Simulation summary

PBEsol run on rhombohedral HgSc₄As₄Se (space group R3m, rhombohedral) finished: volume = 27.8 Å³ per atom
PBEsol run on LaInN (space group P4/nmm) finished: volume = 24.9 Å³ per atom
r²SCAN+D3(BJ)-ATM run on cubic Cs₂NaGaBr₆ (space group Fm-3m, cubic) finished: volume = 32.2 Å³ per atom
PBEsol run on tetragonal RbCdAs (space group P4/nmm, tetragonal) finished: volume = 28.7 Å³ per atom
MACE-MPA-0 (machine-learned potential) run on monoclinic Mg₃Zn₃S₂Se₄ (space group Cm, monoclinic) finished: volume = 24.2 Å³ per atom
SOGGA11 run on Mg3SSe2 (space group Immm), +2% biaxial strain in the (001) plane finished: volume = 20.0 Å³ per atom
r2SCAN run on SrFe2SiP (space group I4mm) finished: volume = 16.5 Å³ per atom
rVV10 run on Nb6IrPd (space group I4/mmm) finished: volume = 17.7 Å³ per atom
MACE-MPA-0 (machine-learned potential) run on rhombohedral NaLaScNbO₆ (space group R3, rhombohedral) finished: volume = 14.1 Å³ per atom
rev-vdW-DF2 run on tetragonal TaNO (space group I4₁md, tetragonal) finished: volume = 13.2 Å³ per atom [expt.: TaNO (P21/c): volume = 10.66 Å³/atom (diffraction)]
rev-vdW-DF2 run on hexagonal Al₅Si (space group P-62m, hexagonal) finished: volume = 16.3 Å³ per atom
r2SCAN run on monoclinic La₂LuY₃Bi₆ (space group C2/m, monoclinic) finished: volume = 33.1 Å³ per atom
r²SCAN+D3(BJ)+SOC run on tetragonal HfWNbC₃ (space group I4mm, tetragonal) finished: volume = 11.2 Å³ per atom
r2SCAN run on tetragonal CdScSe₂ (space group P4/mmm, tetragonal) finished: volume = 22.2 Å³ per atom
r2SCAN run on triclinic ordered Zn₀.₂₅Cd₀.₇₅SbP (space group P1, triclinic) finished: volume = 25.8 Å³ per atom
PET-OMat-S+D3(BJ) (machine-learned potential) run on monoclinic BAl₄Sb₅ (space group Cm, monoclinic) finished: volume = 26.6 Å³ per atom
PBEsol run on orthorhombic SrAs (space group Immm, orthorhombic) finished: volume = 31.8 Å³ per atom
BEEF-vdW run on hexagonal W₄AlC₂As (space group P-6m2, hexagonal) finished: volume = 13.6 Å³ per atom
r2SCAN run on tetragonal ordered Cs₀.₂₅K₀.₇₅H (space group I4/mmm, tetragonal), at 3 GPa finished: volume = 21.5 Å³ per atom
vdW-DF2 run on monoclinic Sn₂PtS₃Se₃ (space group Cm, monoclinic), at 3 GPa finished: volume = 23.8 Å³ per atom
r2SCAN run on rock-salt YS (space group Fm-3m) finished: volume = 21.1 Å³ per atom [expt.: volume = 20.65 Å³/atom (diffraction)]
MACE-MPA-0 (machine-learned potential) run on C54-TiSi₂ finished: volume = 14.0 Å³ per atom [expt.: volume = 14.14 Å³/atom (diffraction)]
r2SCAN run on rhombohedral ordered In₀.₅GaAl₀.₅O₃ (space group R-3, rhombohedral), +1.5% equibiaxial strain in (0001) finished: volume = 10.7 Å³ per atom
N12 run on rhombohedral ordered Cd₀.₄Hg₀.₆Te (space group R3m, rhombohedral), -3% equibiaxial strain in (0001) finished: volume = 33.8 Å³ per atom
HISS run on monoclinic RaS₂ (space group C2/c, monoclinic) finished: volume = 31.7 Å³ per atom
r²SCAN+SOC run on orthorhombic Ca₂PdAuP₂ (space group Amm2, orthorhombic) finished: volume = 20.3 Å³ per atom
r2SCAN run on tetragonal Cr₄Ru (space group I4/m, tetragonal), -1% equibiaxial strain in (001) finished: volume = 11.7 Å³ per atom
SevenNet-0 (machine-learned potential) run on L12 Fe₃Ge, [111] axis strained uniaxially by -3% finished: volume = 12.0 Å³ per atom [expt.: unstrained Fe3Ge (P63/mmc): volume = 12.21 Å³/atom (diffraction)]
PET-MAD-S 1.6 (machine-learned potential) run on hexagonal ZnTe (space group P6₄22, hexagonal) finished: volume = 26.0 Å³ per atom [expt.: ZnTe (F-43m): volume = 28.08 Å³/atom (diffraction)]
PET-MAD-S 1.6+D3(BJ) (machine-learned potential) run on cubic Cs₂NaScH₆ (space group Fm-3m, cubic) finished: volume = 17.5 Å³ per atom
PBEsol run on cubic VFe₃ (space group Pm-3m, cubic), [111] axis strained uniaxially by -0.5% (remark: doubtful) finished: volume = 10.7 Å³ per atom
LDA run on cubic BeZn₃S₄ (space group P-43m, cubic) finished: volume = 17.3 Å³ per atom